Calculated properties

With HSE, we obtain for tetragonal InBa$_3$O$_5$ (space group #140) a calculated VBM–CBM gap of 0.0 eV.
Calculations on cubic CTe$_2$ (space group #205) with r2SCAN+D3(BJ) (remark: without LO-TO splitting) yield a highest phonon wavenumber at q = 0 (without LO–TO splitting) of 1116 1/cm.
Calculations on Y2PtGe (space group Amm2) with GGA-PBEsol (remark: without LO-TO splitting) yield a highest phonon wavenumber at q = 0 (without LO–TO splitting) of 199 1/cm.
Calculations on monoclinic ordered CuInTe$_{1.5}$S$_{0.5}$ (space group #5) with HSE yield a calculated direct band gap of 1.017 eV and a reciprocal of the direction-averaged inverse hole effective mass of 0.247 m0.
With SevenNet-l3i5 (machine-learned potential), we obtain for orthorhombic Al$_3$GaYN$_5$ (space group #44) ((100) in-plane biaxial strain of +1.5%) a strain energy of 6.003 meV per atom and an average of the two in-plane principal stresses (tension taken as positive) of 5.190 GPa.
With HSE, we obtain for orthorhombic In$_2$Ca$_3$Ge (space group #65) a bulk elastic modulus of 32 GPa.
With GGA-PBEsol, we obtain for monoclinic InRb$_2$SbTe$_4$ (space group #10) a bulk elastic modulus of 29 GPa.
Calculations on hexagonal SnTi$_4$MgC$_2$ (space group #187) with GGA-PBEsol yield a calculated VBM–CBM gap of 0.0 eV.
With HSE, we obtain for rhombohedral Zn$_3$PbSe$_2$Te$_2$ (space group #160) a mean atomic volume of 29 Å³/atom.
With r2SCAN-L, we obtain for Lu2C3N6 (space group R-3c) a mean atomic volume of 15 Å³/atom. Experiment gives it a volume of 15.13 Å³/atom (293 K, diffraction).
Calculations on orthorhombic Ni$_2$Pd (space group #69) with LDA yield a magnetic moment of 0.5 μB/atom.
Calculations on SnSi3 (space group Cmcm) (-1.5% biaxial strain in the (100) plane) with r²SCAN yield a DOS near E$_F$ (about ±0.2 eV) of 0.136 states/eV per atom and an average of the two in-plane principal stresses (tension taken as positive) of -1.963 GPa.
Calculations on rhombohedral ordered Mg$_{0.5}$Cd$_{0.5}$O (space group #160) (under 8 GPa pressure) with evGW@r2SCAN yield a calculated VBM–CBM gap of 2.9 eV.
Calculations on Ti2Ru3Ga (space group P4/mmm) with MACE-MPA-0 (machine-learned potential) yield a lowest optical phonon frequency at Γ (imaginary shown as negative) of 111.6 1/cm.
With GGA-PBEsol, we obtain for tetragonal Sn$_2$PtSrSi (space group #107) (in the unit cell of BaPtSn$_2$Si) a lowest optical phonon frequency at Γ (imaginary shown as negative) of 76.50 1/cm.
Calculations on tetragonal Ag$_2$Sr$_2$SeTeF$_2$ (space group #99) with AM05 yield a bulk elastic modulus of 60 GPa.
Calculations on B33 TiNi ((001) in-plane biaxial strain of -1.5%) with HSEsol yield a calculated VBM–CBM gap of 0.0 eV. Measurements on unstrained TiNi (phase not stated) find a band gap of 0 eV (metallic, no gap).
With PET-MAD-S 1.6 (machine-learned potential), we obtain for monoclinic Ir$_6$Zr$_2$HfSc$_3$ (space group #12) a bulk elastic modulus of 163 GPa.
Calculations on orthorhombic In$_2$O$_3$ (space group #60) (+1.5% strain applied along the [010] axis) with r²SCAN (remark: without LO-TO splitting) yield a highest phonon wavenumber at q = 0 (without LO–TO splitting) of 615 1/cm. In the lab, In2O3 (Ia-3) shows a highest zone-centre phonon of 636 cm⁻¹ (at 10 K, by Raman spectroscopy, on a single crystal).
Calculations on B2 ScRu (space group Pm-3m) with PET-OMAD-S (machine-learned potential) yield a bulk elastic modulus of 141 GPa.
Calculations on tetragonal PtIrW$_2$ (space group #139) with r²SCAN yield a formation enthalpy of -0.2 eV atom⁻¹.
Calculations on rocksalt ZnO (space group #225) with HSE yield a calculated VBM–CBM gap of 2.7 eV. In experiments on ZnO (P63mc), the band gap is 3.3 eV (298 K).
With r2SCANh, we obtain for orthorhombic ordered Ga$_{0.75}$Al$_{0.25}$P$_{0.5}$As$_{0.5}$ (space group #42) a calculated VBM–CBM gap of 2.0 eV.
With HSE, we obtain for Ba2Au3Ga (space group Pmm2) a calculated VBM–CBM gap of 0.0 eV.
With r2SCAN+SOC, we obtain for IrAlCu6 (space group P4/mmm) a formation enthalpy of -0.1 eV atom⁻¹.
With rev-vdW-DF2, we obtain for orthorhombic Bi$_2$In$_2$NiAg (space group #22) a DOS near E$_F$ (about ±0.2 eV) of 0.487 states/eV per atom.
With mTASK, we obtain for hexagonal BeLiP (space group #187) a DOS near E$_F$ (about ±0.2 eV) of 0.143 states/eV per atom.
Calculations on tetragonal ordered Rb$_{0.5}$Na$_{0.5}$LiSe (space group #99) with GGA-PBEsol yield a calculated VBM–CBM gap of 1.9 eV.
Calculations on monoclinic GaB$_3$P$_3$Sb (space group #8) with PET-OMat-S (machine-learned potential) yield a lowest optical phonon frequency at Γ (imaginary shown as negative) of 92.16 1/cm.
Calculations on cubic AlPtAuMg (space group #216) with GGA-PBEsol yield a mean atomic volume of 16 Å³/atom.
With PET-OMat-S (machine-learned potential), we obtain for monoclinic MoW$_2$Al$_3$ (space group #10) a G$_H$ of 67.72 GPa, a modulus of elasticity (Hill average) of 178.4 GPa, a ν$_H$ of 0.317, a speed of sound (longitudinal, polycrystalline) of 5.152 km s⁻¹, an aggregate shear-wave velocity V$_S$ of 2.665 km s⁻¹ and an elastic Debye temperature θ$_D$ of 353.9 K.
With GGA-PBEsol, we obtain for tetragonal Al$_2$Zn$_2$Sr (space group #139) a formation enthalpy of -0.3 eV atom⁻¹.